DFT results

Within r²SCAN, the Pt-Cu-Ga compound PtCu6Ga in Fm-3m, cubic is found to have an incompressibility of 168 GPa.

Within r2SCAN+rVV10, RaSiN2(001) in Cmce, orthorhombic is found to have an ionization energy (IE) calculated with a semilocal XC functional of 3.42 eV and a semilocal electron affinity χ = E_vac − E_C of 0.15 eV.

Within r2SCAN+U+rVV10, Hg2P2Se6 in C2/c, monoclinic is found to have a density ρ of 5.59 g/cc and an E_compound − E_competing phases of 24 meV/atom. When Hg2P2Se6 (monoclinic, C2/c) is measured, the density is 6.05 g/cm³ (directly measured, not X-ray).

the cadmium indium selenide Cd2In2Se5 in R3m, rhombohedral was studied in r2SCAN+rVV10, where its modulus of rigidity (G) equals 15 GPa and its Young modulus equals 42 GPa.

Within r²SCAN, the Mn-Fe-Sn compound MnFeSn4 in P4/m, tetragonal is found to have a modulus of rigidity (G) of 46 GPa and a Young modulus of 111 GPa.

the scandium niobium oxide ScNb3O6 in P6322, hexagonal was studied in DD-RSH-CAM with spin-orbit coupling, where its computed energy by which the lowest direct gap exceeds the band gap with the DD-RSH-CAM functional equals 0.00 eV.

Within r²SCAN, Ba24Zr3RuO31S in P4mm, tetragonal is found to have a volume of 21.0 Å³ per atom.

Within r2SCAN+U, the zinc manganese iron oxide Zn4Mn3Fe4O16 in Cm, monoclinic is found to have an incompressibility of 167 GPa.

Within r²SCAN, neutral Vac_O in copper palladium vanadium oxide CuPdVO6 in P-421m, tetragonal is found to have a change in net magnetic moment per vacancy of 1.24 μB.

Within r²SCAN, the scandium zirconium tantalum carbide Sc6Zr2Ta2C9 in P-1, triclinic is found to have a maximum local moment m_max of 0.03 μB, a J_s of 0.04 T and a magnitude of the spin polarisation P at the Fermi energy of 15 %.

Within r2SCAN+rVV10, the lithium bismuth selenide LiBiSe2 in Fd-3m, cubic is found to have a modulus of rigidity (G) of 26 GPa and a Young modulus of 64 GPa.

Within r²SCAN, Lu4Zr2Nb4GeC8 in P2/m, monoclinic is found to have a density ρ of 8.57 g/cc, an E_compound − E_competing phases of 76 meV/atom, a cohesive energy (E_coh) of 6.96 eV atom⁻¹ and a density of states at the Fermi energy of 0.49 per eV per atom.

Within r2SCAN0, neutral V_O in Zr2O(AsO4)2 in Cmce, orthorhombic (O-rich) is found to have an energy of formation of 2.46 eV.

the barium copper phosphide BaCuP in P63/mmc, hexagonal was studied in r²SCAN, where its modulus of rigidity (G) equals 40 GPa and its Young modulus equals 100 GPa.

Within r²SCAN, M'-YTaO4 in P2/c is found to have an incompressibility of 157 GPa.

Within HSE06+D3, the cesium lithium aluminum arsenide Cs2LiAlAs2 in Ibam, orthorhombic is found to have a computed E_gap of 2.09 eV.

Within band alignment in G0W0 (on r2SCAN's bands), the (001) facet of potassium magnesium arsenide KMgAs in P4/nmm, tetragonal is found to have a G0W0 ionization potential of 2.99 eV and an EA (G0W0) of 0.48 eV.

Within r²SCAN, the (10-17) facet of calcium lanthanum oxide CaLaO2 in R-3m, rhombohedral is found to have an electron work function of 2.61 eV.

Within r²SCAN, Os3Ga2As5 in I4/mmm is found to have a volume of 16.5 Å³ per atom.

The (001) facet of tantalum palladium telluride TaPd5Te2 in I4/mmm, tetragonal was studied in RPBE, where its E_ads(H) from RPBE equals 1.04 eV.

The (100) surface of Zr3As in P42/n was studied in r²SCAN, where its electron work function equals 3.36 eV.

the tantalum bismuth telluride Ta5Bi2Te2 in P4/mmm, tetragonal was studied in r2SCAN+rVV10, where its incompressibility equals 65 GPa.

GaAlN2 in Pna21 was studied in r²SCAN, where its volume equals 10.9 Å³ per atom.

Within PBEsol, PtGe3O8 in C2/m is found to have a density ρ of 7.65 g/cc and an E_compound − E_competing phases of 7 meV/atom.

the nickel gallium silicide Ni2GaSi2 in P4/mmm, tetragonal was studied in r²SCAN, where its density ρ equals 6.46 g/cc, its cohesive energy (E_coh) equals 4.62 eV atom⁻¹ and its density of states at the Fermi energy equals 0.187 per eV per atom.

The (100) facet of Sc-Ag-Hg compound ScAg3Hg2 in C2/m, monoclinic was studied in r²SCAN, where its surface energy equals 0.97 J m⁻².

Within r2SCAN+U, PbMnTeO6 in P312, trigonal is found to have an E_f of -1.53 eV atom⁻¹.

the scandium aluminum carbide ScAl3C3 in P63/mmc, hexagonal was studied in r2SCANh, where its E_f equals -0.51 eV atom⁻¹.

Within r2SCAN+rVV10, Cu5Al25TeS39 in P1, triclinic is found to have a density ρ of 2.76 g/cc, an E_compound − E_competing phases of 45 meV/atom and a cohesive energy (E_coh) of 4.51 eV atom⁻¹.

the Zr-Ni-Sn compound Zr3Ni4Sn3 in I-4m2, tetragonal was studied in r²SCAN, where its volume equals 17.6 Å³ per atom.

Cr3Mn13Si6 in P4mm was studied in r²SCAN, where its volume equals 12.7 Å³ per atom.

Mg3SbN in Pm-3m (start: r²SCAN) was studied in G₀W₀@r2SCAN, where its minimum direct G0W0 band gap (r2SCAN starting point) equals 1.86 eV and its r2SCAN-based G0W0 direct–fundamental gap difference equals 0.10 eV. In the lab, Mg3SbN (Pm-3m) shows a smallest direct gap of 1.3 eV (film, 295 K, optical absorption onset).